r2SCAN predicts that TiVC2 (space group P4/mmm) (on the lattice of TiNbC2) has a density of states within about 0.2 eV of the Fermi level of 0.495 states/eV per atom and a mean Fermi velocity of 3.949 10⁵ m/s.

WC gives the Zr-Ga compound Zr₂Ga (space group I4/mcm, #140) a density of states within about 0.2 eV of the Fermi level of 0.924 states/eV per atom.

PBE gives WMoC₂ (tungsten molybdenum carbide) (space group Imm2, #44) a density of states within about 0.2 eV of the Fermi level of 0.185 states/eV per atom and a mean Fermi velocity of 5.271 10⁵ m/s.

r2SCAN predicts that HfNb3N4 (space group P-6m2) has a density of states within about 0.2 eV of the Fermi level of 0.191 states/eV per atom, a shear modulus (Hill average) of 196.6 GPa, a Young's modulus (Hill average) of 488.5 GPa, an elastic constant C11 of 597.7 GPa, an elastic constant C12 of 196.5 GPa and an elastic constant C13 of 152.1 GPa.

LDA gives Li (space group Im-3m, #229) (biaxially strained by -1.6% in the (001) plane) a density of states within about 0.2 eV of the Fermi level of 0.480 states/eV per atom, a mean Fermi velocity of 8.194 10⁵ m/s, a Drude plasma energy (mean over directions) of 6.834 eV, a Drude plasma energy (in the basal plane) of 6.856 eV, a Drude plasma energy (along c) of 6.792 eV and a resistivity times mean free path, ρλ (mean over directions) of 8.997 10⁻¹⁶ Ω m². Measurements on unstrained Li (Im-3m) find a plasma energy of 6.4 eV (by fitting optical data) and a plasma energy of 6.4 eV (Drude fit to optical data).

revPBE predicts that YB2 (space group P6/mmm) (on the lattice of ScB2) has a density of states within about 0.2 eV of the Fermi level of 0.394 states/eV per atom and a mean Fermi velocity of 5.393 10⁵ m/s.

r²SCAN+SOC predicts that hcp La has a density of states within about 0.2 eV of the Fermi level of 1.771 states/eV per atom.

PBEsol predicts that alpha-Zr (space group P6₃/mmc, #194) has a density of states within about 0.2 eV of the Fermi level of 1.014 states/eV per atom, a Drude plasma energy (mean over directions) of 4.149 eV, a Drude plasma energy (in the basal plane) of 3.968 eV, a Drude plasma energy (along c) of 4.490 eV, a resistivity times mean free path, ρλ (mean over directions) of 12.54 10⁻¹⁶ Ω m² and a resistivity times mean free path, ρλ (in the basal plane) of 14.91 10⁻¹⁶ Ω m².

r2SCAN gives the Ag-Al compound AgAl (space group P3m1, #156) a density of states within about 0.2 eV of the Fermi level of 0.245 states/eV per atom, a mean Fermi velocity of 8.917 10⁵ m/s, a Drude plasma energy (mean over directions) of 6.651 eV, a Drude plasma energy (in the basal plane) of 6.824 eV, a Drude plasma energy (along c) of 6.290 eV and a resistivity times mean free path, ρλ (mean over directions) of 12.41 10⁻¹⁶ Ω m².

PBEsol predicts that B2 TiRu (space group Pm-3m) has a density of states within about 0.2 eV of the Fermi level of 0.268 states/eV per atom, a mean Fermi velocity of 6.644 10⁵ m/s, a Drude plasma energy (mean over directions) of 4.964 eV and a resistivity times mean free path, ρλ (mean over directions) of 14.55 10⁻¹⁶ Ω m².

LDA gives B2 LiHg a density of states within about 0.2 eV of the Fermi level of 0.295 states/eV per atom and a mean Fermi velocity of 11.85 10⁵ m/s.

PBEsol predicts that HfTi₂C₂N (space group P-3m1, #164) has a density of states within about 0.2 eV of the Fermi level of 0.237 states/eV per atom, a shear modulus (Hill average) of 199.9 GPa, a Young's modulus (Hill average) of 480.0 GPa, an elastic constant C11 of 529.2 GPa, an elastic constant C12 of 133.3 GPa and an elastic constant C13 of 139.4 GPa.

LDA predicts that AlB2-type TiB₂ (under 5 GPa pressure) has a density of states within about 0.2 eV of the Fermi level of 0.121 states/eV per atom.

WC predicts that the Cu-Ir compound CuIr (space group P-6m2, #187) has a density of states within about 0.2 eV of the Fermi level of 1.172 states/eV per atom.

LDA gives the Ru-Mo compound RuMo (space group P-6m2, #187) a density of states within about 0.2 eV of the Fermi level of 0.886 states/eV per atom and a mean Fermi velocity of 5.216 10⁵ m/s.

PBE gives HfZrTi2N4 (space group Cmmm) a density of states within about 0.2 eV of the Fermi level of 0.408 states/eV per atom.

vdW-DF-cx gives RhS₂ (rhodium sulfide) (space group P4₂/mnm, #136) a density of states within about 0.2 eV of the Fermi level of 1.213 states/eV per atom.

AM05 gives φ-AgIn₂ (space group I4/mcm, #140) (biaxially strained by +1% in the (001) plane) a density of states within about 0.2 eV of the Fermi level of 0.404 states/eV per atom and a mean in-plane stress, positive in tension of 1.134 GPa.

LDA gives LaS (lanthanum sulfide) (space group P6₃/mmc, #194) (remark: doubtful) a density of states within about 0.2 eV of the Fermi level of 0.683 states/eV per atom.

r2SCAN predicts that antiperovskite Ni₃CdN has a density of states within about 0.2 eV of the Fermi level of 0.574 states/eV per atom, a Drude plasma energy (mean over directions) of 3.570 eV and a resistivity times mean free path, ρλ (mean over directions) of 13.67 10⁻¹⁶ Ω m².

SCAN gives the Ta-Ru-Rh-Ti compound TaRuRhTi (space group P4mm, #99) a density of states within about 0.2 eV of the Fermi level of 0.750 states/eV per atom and a mean Fermi velocity of 3.929 10⁵ m/s.

PBEsol predicts that LuS (lutetium sulfide) (space group Fm-3m, #225) (lattice parameters set to ScS values) has a density of states within about 0.2 eV of the Fermi level of 0.358 states/eV per atom, a mean Fermi velocity of 10.66 10⁵ m/s, a Drude plasma energy (mean over directions) of 8.010 eV and a resistivity times mean free path, ρλ (mean over directions) of 8.416 10⁻¹⁶ Ω m².

PBEsol gives VMoN₂ (vanadium molybdenum nitride) (space group P-6m2, #187) a density of states within about 0.2 eV of the Fermi level of 0.516 states/eV per atom.

PBE predicts that TaTiC (tantalum titanium carbide) (space group P3m1, #156) has a density of states within about 0.2 eV of the Fermi level of 0.986 states/eV per atom and a mean Fermi velocity of 2.642 10⁵ m/s.

PW91 gives rock-salt ZrN (space group Fm-3m) a density of states within about 0.2 eV of the Fermi level of 0.340 states/eV per atom and a mean Fermi velocity of 10.08 10⁵ m/s.

PBEsol predicts that Ta (space group Im-3m, #229) (biaxially strained by +1.5% in the (001) plane) has a density of states within about 0.2 eV of the Fermi level of 1.333 states/eV per atom, a mean Fermi velocity of 5.972 10⁵ m/s, a Drude plasma energy (mean over directions) of 8.944 eV, a Drude plasma energy (in the basal plane) of 8.813 eV, a Drude plasma energy (along c) of 9.203 eV and a resistivity times mean free path, ρλ (mean over directions) of 4.178 10⁻¹⁶ Ω m². In the lab, unstrained Ta (Im-3m) shows a plasma energy of 6.2 eV and a plasma energy of 7.2 eV (295 K, Drude fit).

r2SCAN gives Mo a density of states within about 0.2 eV of the Fermi level of 0.568 states/eV per atom, a mean Fermi velocity of 8.330 10⁵ m/s, a Drude plasma energy (mean over directions) of 8.664 eV and a resistivity times mean free path, ρλ (mean over directions) of 6.248 10⁻¹⁶ Ω m². As measured, it has a plasma energy of 7.2 eV (295 K, Drude fit). As measured, Mo (Im-3m) has a product of resistivity and mean free path of 6.2 10⁻¹⁶ Ω m² (film, 295 K, by Fuchs' model, Fuchs-Sondheimer fit of resistivity against thickness).

r2SCAN predicts that B2 PdCu (biaxially strained by +3% in the (110) plane) (remark: doubtful) has a density of states within about 0.2 eV of the Fermi level of 0.561 states/eV per atom.

LDA gives B20 PtAl (space group P2₁3, #198) a density of states within about 0.2 eV of the Fermi level of 0.162 states/eV per atom.

LDA predicts that AlB2-type HfB₂ has a density of states within about 0.2 eV of the Fermi level of 0.102 states/eV per atom.

PBEsol gives Pt (space group Fm-3m) (at 20 GPa) a density of states within about 0.2 eV of the Fermi level of 1.609 states/eV per atom, a mean Fermi velocity of 4.771 10⁵ m/s, a Drude plasma energy (mean over directions) of 9.493 eV and a resistivity times mean free path, ρλ (mean over directions) of 3.288 10⁻¹⁶ Ω m². When Pt (fcc, Fm-3m) at ambient pressure is measured, the plasma energy is 5.15 eV (optical).

LDA gives the Pt-Mg compound PtMg (space group P2₁3, #198) a density of states within about 0.2 eV of the Fermi level of 0.372 states/eV per atom.